DFT results

PBEsol gives LiIn3As2S2 [P-4m2] a bulk modulus of 46 GPa.
PET-MAD-S 1.6 (machine-learned potential) predicts that B2GaP3 [Imm2, orthorhombic] has a bulk modulus of 131 GPa.
SevenNet-l3i5 (machine-learned potential) predicts that Ag2BiF8Sr [P-1, triclinic] has a bulk modulus of 48 GPa.
EAM (force field) predicts that Zr5MoCu2 [I4/mmm] (remark: doubtful: it relaxed to a cell whose proportions differ from the given one's by over 8%) has a bulk modulus of 130 GPa.
PET-OMat-S (machine-learned potential) gives Fe3CuO [Pm-3m] a bulk modulus of 85 GPa.
SevenNet-l3i5 (machine-learned potential) predicts that BBe2H2KO3 [R32, rhombohedral] (remark: doubtful: it relaxed to a cell whose proportions differ from the given one's by over 8%) has a bulk modulus of 58 GPa.
PBEsol gives Au2Ba4PSb [P2/m, monoclinic] a bulk modulus of 21 GPa.
LDA predicts that Pb2Rh [Fm-3m, cubic] has a bulk modulus of 97 GPa.
PBEsol gives Ni2Si2TiZr [P-4m2, tetragonal] a bulk modulus of 164 GPa.
PET-OMat-S (machine-learned potential) predicts that FeGaMn6O2 [Fm-3m, cubic] has a bulk modulus of 66 GPa.
PET-OMat-S (machine-learned potential) gives Be2Bi4GeSi [I-4, tetragonal] a bulk modulus of 45 GPa.
PET-OMat-S (machine-learned potential) predicts that MnMo2Ti [F-43m, cubic] has a bulk modulus of 209 GPa.
PET-OMat-S (machine-learned potential) predicts that Sc4RuPd2Zn [R-3m] has a bulk modulus of 103 GPa.
PET-OMat-S (machine-learned potential) predicts that ScSe2Tl [R-3m, rhombohedral] has a bulk modulus of 43 GPa.
As measured, Fe3Al (Fm-3m) has a bulk modulus of 144 GPa (single crystal, single-crystal elastic constants). PBEsol predicts that L12 triiron aluminide [Pm-3m, cubic] has a bulk modulus of 180 GPa.
PBEsol predicts that Al2Mo2V3 [R-3m, rhombohedral] has a bulk modulus of 192 GPa.
SevenNet-l3i5 (machine-learned potential) gives GeO4Sc6Sn [C2/m, monoclinic] a bulk modulus of 97 GPa.
PET-OMat-S (machine-learned potential) gives GaRu3 [Fm-3m, cubic] a bulk modulus of 232 GPa.
When CaCuO2 (P4/mmm) is measured, the bulk modulus is 96 GPa. SevenNet-l3i5 (machine-learned potential) gives CaCuO2 [Cmmm] a bulk modulus of 109 GPa.
PBEsol predicts that Hf2Sn [I4/mmm] has a bulk modulus of 121 GPa.
Measurements on BaBiO3 (C2/m) find a bulk modulus of 157 GPa (high-pressure X-ray diffraction). MACE-MPA-0 (machine-learned potential) predicts that simple cubic barium bismuthate has a bulk modulus of 113 GPa.
r2SCAN+D3(BJ) gives Pt2Se3Te3Ti [P3m1, trigonal] (on the lattice of HfPt2Se3Te3) a bulk modulus of 33 GPa.
PBEsol predicts that Pt6Ta7 [R-3m, rhombohedral] has a bulk modulus of 270 GPa.
MACE-MPA-0 (machine-learned potential) gives MnTa11 [Cmmm, orthorhombic] a bulk modulus of 216 GPa.
EAM (force field) predicts that Co4Pt2TaTi [Pmm2, orthorhombic] has a bulk modulus of 201 GPa.
LDA predicts that CsRbBr2F4 [R-3m] (remark: doubtful: it relaxed to a cell whose proportions differ from the given one's by over 8%) has a bulk modulus of 38 GPa.
r²SCAN gives ScOF [R-3m] a bulk modulus of 166 GPa.
PBEsol gives GdRbSSe [P2/m, monoclinic] (on the lattice of CsGdSeS) a bulk modulus of 30 GPa.
MACE-MPA-0 (machine-learned potential) gives B4InNP4 [R3m, rhombohedral] a bulk modulus of 71 GPa.
r²SCAN gives Hf2MnPt9 [P4/mmm, tetragonal] a bulk modulus of 240 GPa.
PET-OMat-S (machine-learned potential) predicts that MnGe4S5 [I4] (on the lattice of MnGe4Se5) has a bulk modulus of 14 GPa.
PET-OMat-S (machine-learned potential) predicts that FeRh4AgGa2 [P4/mmm] has a bulk modulus of 178 GPa.